We ran rev-vdW-DF2 on Hg<sub>3</sub>GeF<sub>6</sub> in Cmmm, No. 65 and found that its average volume per atom is 20 Å³ per atom.

When Li<sub>2</sub>SiSeS<sub>4</sub> in Pnma, No. 62 is calculated with r2SCAN meta-GGA, the average volume per atom is 23 Å³ per atom.

We ran r2SCAN meta-GGA on Ba<sub>2</sub>SnNbO<sub>6</sub> (barium tin niobium oxide) in Fm-3m, No. 225 and found that its average volume per atom is 14 Å³ per atom.

When CdCl2 in R-3m is calculated with HSE06+D3, the average volume per atom is 24 Å³ per atom. Measurements on it find a volume of 24.94 Å³/atom (diffraction).

When Pt<sub>3</sub>InH (platinum indium hydride) in Pm-3m, No. 221 is calculated with r2SCAN meta-GGA, the average volume per atom is 14 Å³ per atom.

When the Y-Pa-Ir compound Y<sub>3</sub>Pa<sub>2</sub>Ir<sub>2</sub> in C2, No. 5 is calculated with r2SCAN meta-GGA, the average volume per atom is 26 Å³ per atom.

When CaCoSi (calcium cobalt silicide) in P4/nmm, No. 129 is calculated with r2SCAN meta-GGA, the average volume per atom is 18 Å³ per atom.

We ran r2SCAN+rVV10 on PbGa2GeS6 in P1 and found that its average volume per atom is 23 Å³ per atom.

When K<sub>2</sub>Th<sub>2</sub>P<sub>3</sub>F in R-3m, No. 166 is calculated with r2SCAN meta-GGA, the average volume per atom is 27 Å³ per atom.

When ZrIBr in Pmn2<sub>1</sub>, No. 31 is calculated with rev-vdW-DF2, the average volume per atom is 29 Å³ per atom.

We ran r2SCAN meta-GGA on AsPSe<sub>3</sub> in P3, No. 143 and found that its average volume per atom is 27 Å³ per atom.

When LiYCu<sub>2</sub>As<sub>2</sub> (lithium yttrium copper arsenide) in P-3m1, No. 164 (spin polarization neglected) is calculated with r2SCAN meta-GGA, the average volume per atom is 16 Å³ per atom.

We ran r2SCAN meta-GGA on RuOsB<sub>2</sub> (ruthenium osmium boride) in P-3m1, No. 164 and found that its average volume per atom is 10 Å³ per atom.

We ran r2SCAN+rVV10 on TlClO<sub>3</sub> in R3m, No. 160 (spin polarization neglected) and found that its average volume per atom is 16 Å³ per atom.

When HfSiTe in P-3m1, No. 164 is calculated with rev-vdW-DF2, the average volume per atom is 23 Å³ per atom. Experiment gives HfSiTe (P4/nmm) a volume of 21.84 Å³/atom (diffraction).

When NaSnP (sodium tin phosphide) in P6<sub>3</sub>mc, No. 186 is calculated with rev-vdW-DF2, the average volume per atom is 26 Å³ per atom.

When Li7CBr3 in P6/mmm is calculated with r2SCAN+rVV10, the average volume per atom is 19 Å³ per atom.

When Sr<sub>2</sub>TeCl<sub>2</sub> in P-3m1, No. 164 is calculated with r2SCAN+rVV10, the average volume per atom is 32 Å³ per atom.

We ran r2SCAN meta-GGA on BaMnS<sub>3</sub> (barium manganese sulfide) in P6<sub>3</sub>/mmc, No. 194 and found that its average volume per atom is 22 Å³ per atom.

When Bi<sub>4</sub>Ti<sub>2</sub>SnO<sub>12</sub> (bismuth titanium tin oxide) in R3, No. 146 is calculated with r2SCAN meta-GGA, the average volume per atom is 13 Å³ per atom.

We ran r2SCAN meta-GGA on the K-Ba-Bi compound K<sub>4</sub>BaBi<sub>2</sub> in Pmm2, No. 25 and found that its average volume per atom is 44 Å³ per atom.

We ran r2SCAN+rVV10 on RbNdO<sub>2</sub> (rubidium neodymium oxide) in Fd-3m, No. 227 (spin polarization neglected) and found that its average volume per atom is 18 Å³ per atom. In the lab, RbNdO2 (R-3m) shows a volume of 18.70 Å³/atom (diffraction).

We ran vdW-DF3-opt2 on Hg3AsS4Cl in P63mc and found that its average volume per atom is 24 Å³ per atom.

We ran r2SCAN meta-GGA on the Ti-Tc compound Ti<sub>4</sub>Tc in I4/m, No. 87 and found that its average volume per atom is 16 Å³ per atom.